{"formula": "W2S3Se", "sg": "P-6m2", "case": "P-6m2 order with 20% unlike pairs", "xc": "PBE+D3(BJ)", "calculated smallest direct gap [eV]": 1.114}
{"formula": "In4AlP5", "sg": "R3m", "xc": "HSEsol", "calculated smallest direct gap [eV]": 1.482, "lab value": "Al0.2In0.8P (P63mc): band gap = 1.8 eV (nanostructure, 300 K, broad cathodoluminescence peak assigned to the shell)"}
{"formula": "ordered K1.5Na0.5TeO3", "sg": "P-3, #147", "xc": "optB88-vdW", "calculated smallest direct gap [eV]": 3.869}
{"formula": "GeSi5", "sg": "P3m1", "xc": "HSE06@PBE", "calculated smallest direct gap [eV]": 1.832}
{"formula": "SiSbAsO7", "sg": "P63, #173", "case": "pressure: 5 GPa", "xc": "HSE06@PBE", "calculated smallest direct gap [eV]": 4.036}
{"formula": "Zr2LaNaO6", "sg": "I-42m, #121", "xc": "mBJ", "calculated smallest direct gap [eV]": 4.129}
{"formula": "ilmenite-type LiNbO3", "sg": "R-3", "case": "at 8 GPa", "xc": "AM05", "calculated smallest direct gap [eV]": 3.738, "lab value": "LiNbO3 (R3c) at ambient pressure: smallest direct gap = 4.12 eV (optical absorption)"}
{"formula": "Tl3GeF7", "sg": "P4/mbm, #127", "case": "+1.6% biaxial strain in (001), no Poisson relaxation", "xc": "DFT (PBEsol)", "calculated smallest direct gap [eV]": 3.438}
{"formula": "ZrTiO4", "sg": "C2/m", "case": "+0.75% biaxial strain in the (010) plane", "xc": "HSE03", "calculated smallest direct gap [eV]": 4.868, "lab value": "unstrained ZrTiO4 (alloy, Pbcn): band gap = 3.65 eV (diffuse reflectance at room temperature)"}
{"formula": "ordered Sc0.5Al0.5N", "sg": "P3m1, #156", "case": "fixed GaAlN2 cell", "xc": "HSE06 hybrid DFT", "calculated smallest direct gap [eV]": 4.110}
{"formula": "ordered Hf0.5Zr0.5S2", "case": "two-dimensional crystal, +2% in-plane uniaxial strain perpendicular to the shortest lattice vector", "xc": "WC+SOC", "calculated smallest direct gap [eV]": 1.118}
{"formula": "Ge2CO2", "sg": "I-4m2", "case": "-1% biaxial strain in the (001) plane", "xc": "HSE06@PBE", "calculated smallest direct gap [eV]": 2.801}